Calculated properties

| Crystal | Space group | Case | Theory | Calculated minimum direct band gap [eV] | measured |
|---|---|---|---|---|---|
| SiGe | C2/c | (001) face, H-terminated 7.2 Å slab | r2SCAN | 1.320 | - |
| GaNO4 | I-4 | (100) face, t_film = 6.8 Å | LDA | 2.472 | - |
| SnPbSTe | R3m | - | HSEsol | 0.594 | - |
| LuF3 | P-3m1 | (11-20) face, t_film = 7.7 Å | HSE06@PBE | 9.203 | - |
| 1T-SnSSe | - | sheet, 3 layers thick | vdW-DF2 | 1.104 | - |
| scheelite CaWO4 | - | (001) face, t_film = 5.8 Å | PBEsol | 4.130 | - |
| ScAgS2 | R3m | (11-20) face, t_film = 3.7 Å | PBEsol | 2.045 | - |
| MgZnO2 | P3m1 | - | HSE06@PBE | 3.313 | MgZnO2 (alloy, P63mc): band gap 4.5 eV (film) |
| Mg2ZnO3 | Immm | - | r2SCAN+rVV10 | 4.433 | - |
| SrCaF4 | R-3m | - | PW91 | 7.278 | - |
| HfSnO4 | P21/m | (010) surface, 6.9 Å film | HSE06@PBE | 4.488 | - |
| wurtzite CdSe | P63mc | (11-20) surface, 6.5 Å film | HSE06@PBE | 2.587 | bulk CdSe (P63mc): band gap 1.8 eV (295 K) |